Formula & Space group & Case & Functional & Remark & Result & measured \\
\hline
cubic perovskite BaSnO$_3$ & - & ε$_{biax}$ = +3% in the (111) plane & r2SCAN & - & mean in-plane stress σ$_∥$ (positive = tensile) 8.935 GPa & - \\
Si5C4Ge & P3m1 & - & rev-vdW-DF2 & - & formation enthalpy 0.0 eV/atom & - \\
inverse Heusler Fe$_2$NiSi & - & - & LDA & - & density of states within about 0.2 eV of the Fermi energy 1.121 states/eV per atom; mean carrier speed at the Fermi energy 2.491 10⁵ m/s; spin polarization ratio near the Fermi energy -48.32 %; maximum local spin moment 2.318 Bohr magnetons & - \\
ZrTa$_2$ & No. 139 & [001] axis strained uniaxially by +1.5% & LDA & - & average volume per atom 19 Å3/atom & - \\
Cd$_2$HgS$_2$Se & No. 156 & - & PBE0@PBE & - & calculated band gap 1.6 eV & - \\
HfSnS$_2$Se$_2$ & No. 6 & external pressure of 1 GPa & PBE+D3(BJ) & - & average volume per atom 23 Å3/atom & - \\
cubic BN & - & external pressure of 1.5 GPa & SevenNet-l3i5 (machine-learned potential) & - & average volume per atom 6 Å3/atom & BN (F-43m) at ambient pressure: volume = 5.91 Å³/atom (diffraction) \\
Rb2KFe3O6 & P-1 & - & r2SCAN & - & maximum local spin moment 3.990 Bohr magnetons & - \\
BaSnHf$_2$O$_6$ & No. 123 & - & PBE & doubtful & effective mass of electrons 0.84 mₑ & - \\
NbVW2 & P2/m & P2/m order with 50% unlike pairs & PBEsol & - & density of states within about 0.4 eV of the Fermi energy 0.749 states/eV per atom & - \\
ordered GaAs$_{0.6}$Sb$_{0.4}$ & No. 160 & ε$_{biax}$ = -1% in the (0001) plane & PBE & - & lattice parameter a 4.162 Å; cell length c 51.70 Å; density 5.248 g cm⁻³; mean nearest-neighbor separation 2.520 Å; shortest As nearest-neighbour distance 2.482 Å; maximum first-shell bond length around arsenic 2.531 Å & - \\
FePt$_2$Co & No. 123 & - & PBEsol & - & net magnetic moment μ 1.4 μB per atom & - \\
MoSeTe & No. 187 & - & vdW-DF & - & formation enthalpy -0.3 eV/atom & - \\
Pt6GeSb & I4mm & - & PET-OMAD-S (machine-learned potential) & - & formation enthalpy -0.2 eV/atom & - \\
Sn3As5 & R3m & at 1 GPa & r2SCAN & - & average volume per atom 23 Å3/atom & - \\
SiO$_2$ & No. 139 & [100] axis strained uniaxially by -3% & HSE06@PBE & - & calculated lowest direct bandgap 7.208 eV & unstrained SiO2 (P42/mnm): optical gap = 8.75 eV (single crystal, 290 K, optical absorption threshold) \\
Pd5B & I4/mmm & - & PET-OMat-S (machine-learned potential) & - & formation enthalpy -0.1 eV/atom & - \\
ordered Al$_{0.25}$In$_{0.75}$N & No. 8 & ε$_{biax}$ = -2.25% in the (010) plane & GFN1-xTB (tight binding) & - & average volume per atom 16 Å3/atom & - \\
ordered AlAs$_{0.5}$Sb$_{0.5}$ & No. 115 & - & HSE06 & - & calculated lowest direct bandgap 1.437 eV & - \\
Sn$_2$Si$_3$CGe$_4$ & No. 44 & ε$_{biax}$ = -1% in the (001) plane & PBEsol & - & density of states within about 0.2 eV of the Fermi energy 0.123 states/eV per atom; energy difference ΔE with respect to the unstrained lattice 1.819 meV/atom; mean in-plane stress σ$_∥$ (positive = tensile) -1.329 GPa & - \\
TaRuCoAl & No. 99 & ε$_{biax}$ = +1.5% in the (001) plane & PET-OMAD-S (machine-learned potential) & - & average volume per atom 14 Å3/atom & - \\
MnPtNi$_6$ & No. 225 & +2.4% (111) biaxial strain, out-of-plane dimension fixed & PBEsol & - & density of states within about 0.2 eV of the Fermi energy 1.190 states/eV per atom; spin polarization ratio near the Fermi energy -50.17 %; maximum local spin moment 3.535 Bohr magnetons; energy difference ΔE with respect to the unstrained lattice 19.56 meV/atom; mean in-plane stress σ$_∥$ (positive = tensile) 11.03 GPa & - \\
CsCl-type AgF & - & ε$_{biax}$ = +2% in the (001) plane & PBEsol & doubtful & density of states within about 0.2 eV of the Fermi energy 0.146 states/eV per atom & - \\
YSc$_2$GaN$_4$ & No. 12 & [001] axis strained uniaxially by -2.4% & r2SCAN & - & reciprocal of the direction-averaged inverse hole effective mass 0.326 mₑ & - \\
Ba2LaSbO6 & R-3 & +1% biaxial strain in the (0001) plane & PET-OMat-S (machine-learned potential) & without LO-TO splitting & maximum zone-center phonon frequency (no LO-TO splitting) 665 1/cm & - \\
ordered NiSi$_{0.25}$Ge$_{0.75}$ & No. 6 & external pressure of 6 GPa & PBEsol & - & average volume per atom 12 Å3/atom & - \\
B2NP & P3m1 & - & MACE-MPA-0 (machine-learned potential) & - & bulk modulus B$_0$ 187 GPa & - \\
ScTaCl8 & P2 & +2.25% shear strain between [010] and [100] & PBE+D3(BJ) & - & calculated band gap 2.1 eV & - \\
Hf$_2$ZrN$_2$ & No. 160 & - & PBE & - & calculated band gap 0.0 eV & - \\
PdCo & No. 166 & - & LDA & not the ground state & net magnetic moment μ 0.0 μB per atom & PdCo (alloy, Fm-3m): saturation moment per atom = 1.165 μB (magnetic induction) \\
ZrVC2 & P4/mmm & - & PBE & - & average volume per atom 11 Å3/atom & - \\
PtS$_2$ & No. 164 & ε$_{biax}$ = +1.6% in the (0001) plane & GFN1-xTB (tight binding) & - & calculated band gap 0.0 eV & unstrained PtS2 (P-3m1): band gap = 0.95 eV \\